| Formula | Symmetry | System | lab value | Theory | Remark | Result |
|---|---|---|---|---|---|---|
| calcium difluoride | Fm-3m | uniaxially strained by +1.5% along [001] | - | r2SCAN | - | energy difference ΔE with respect to the unstrained lattice 0.702 meV/atom; uniaxial normal stress (compression negative) 2.232 GPa |
| MgCNi3 | Pm-3m | +1% biaxial strain in the (001) plane | - | PET-MAD-S 1.6 (machine-learned potential) | without LO-TO splitting | highest optical phonon frequency at Γ 624 cm^-1 |
| antifluorite diberyllium carbide | - | uniaxially strained by +1.6% along [111] | - | PBEsol | - | bulk modulus B 198 GPa |
| LiRhAl2 | Fm-3m | - | - | LDA (VWN) | - | electronic density of states near the Fermi level (within about 0.2 eV) 0.366 states/eV per atom; average v_F 8.138 10⁵ m/s |
| zinc-blende GaAs | F-43m | at 4 GPa | GaAs (zinc blende, F-43m) at ambient pressure: hole mass 0.5 m_e | RPBE | - | harmonic mean of the directional hole effective masses 0.117 m_e |
| AlB2-type scandium diboride | - | (10-10) in-plane biaxial strain of -1.6% | - | r2SCAN | - | e-ph coupling constant 0.308; electron MFP at 300 K 14.72 nm |
| epsilon-trinickel nitride | - | - | - | r2SCAN | - | electronic density of states near the Fermi level (within about 0.2 eV) 0.528 states/eV per atom |
| Y2C | R-3m | -3% uniaxial strain along [0001] | - | LDA | - | electronic density of states near the Fermi level (within about 0.2 eV) 0.987 states/eV per atom; average v_F 2.152 10⁵ m/s |
| MgZn₂SSe₂ | I-4m2 | - | - | PBEsol | - | bulk modulus B 63 GPa |
| Al₃PAs₂ | P3m1 | - | - | PBEsol | - | transverse acoustic velocity v_T in polycrystalline form 3.550 km s⁻¹; θ_D from elastic constants 419.1 K |
| rock-salt barium monotelluride | - | - | volume 42.62 Å³/atom (diffraction) | r2SCAN | - | atomic volume 44.1 Å3/atom |
| cooperite (platinum monosulfide) | - | 2.5 GPa | PtS (P42/mmc) at ambient pressure: optical gap 0.8 eV (300 K, direct) | GW (G0W0 from PBE) | - | calculated bandgap energy 1.01 eV |